DFT-LDA predicts that ordered YSc$_{0.5}$In$_{0.5}$N$_{2}$ (P4mm, no. 99) (remark: doubtful: the gap is so narrow that the bands may be inverted) has an effective mass of electrons of 0.18 m_e. DFT-LDA gives Sb$_{2}$Te$_{3}$ (antimony telluride) (R$\bar{3}$m, no. 166) (under biaxial strain of -1.5% in the (0001) plane) a volume of 30.9 Å^3/atom. Experiment gives unstrained Sb2Te3 (R-3m) a volume of 31.97 Å³/atom (302 K, diffraction). DFT (PBE) gives PbCd$_{4}$Se$_{5}$ (Imm2, no. 44) ((010)-plane biaxial strain: +1.5%, cell clamped out of plane) (remark: doubtful) an energy difference ΔE with respect to the unstrained lattice of 3.151 meV/atom. DFT-LDA predicts that Zn$_{5}$HgSe$_{6}$ (P3m1, no. 156) has a volume of 22.4 Å^3/atom. DFT (PBEsol) predicts that Pb$_{2}$ZrSnO$_{6}$ (P4mm, no. 99) ((110)-plane biaxial strain: +1%, cell clamped out of plane) has a hole effective mass (harmonic mean over directions) of 1.049 m_e, an energy difference ΔE with respect to the unstrained lattice of 2.411 meV/atom and a mean biaxial stress (tension positive) of 3.101 GPa. DFT (PBE) predicts that VMn$_{3}$O$_{8}$ (Pmmm, no. 47) (under biaxial strain of +1.5% in the (010) plane) (remark: doubtful) has a volume of 9.8 Å^3/atom. PET-OMat-S (machine-learned potential) predicts that MnFeCo$_{2}$Ni$_{4}$ (C2/m, no. 12) ([001] axis strained uniaxially by -3.6%) has an energy difference ΔE with respect to the unstrained lattice of 12.34 meV/atom and an axial stress under uniaxial loading (tensile positive) of -10.55 GPa. PBE0@PBE predicts that LiHNb2O6 (R3) (at 6 GPa) has a calculated E$_{g}$ (direct) of 5.787 eV. HSE06@PBE predicts that ordered InTe$_{0.5}$Se$_{0.5}$ (R3m, no. 160) has a calculated E$_{g}$ (direct) of 0.555 eV. MACE-MPA-0 (machine-learned potential) gives MnFeF$_{4}$ (Cmmm, no. 65) a volume of 13.5 Å^3/atom. PET-MAD-S 1.6 (machine-learned potential) gives galena (lead sulfide) ([001] axis strained uniaxially by +2.4%) a volume of 27.3 Å^3/atom. As measured, unstrained PbS (Fm-3m) has a volume of 25.86 Å³/atom (120 K, diffraction). DFT (PBE) gives T′-phase neodymium cuprate a magnetic moment per atom of 0.80 μB/atom.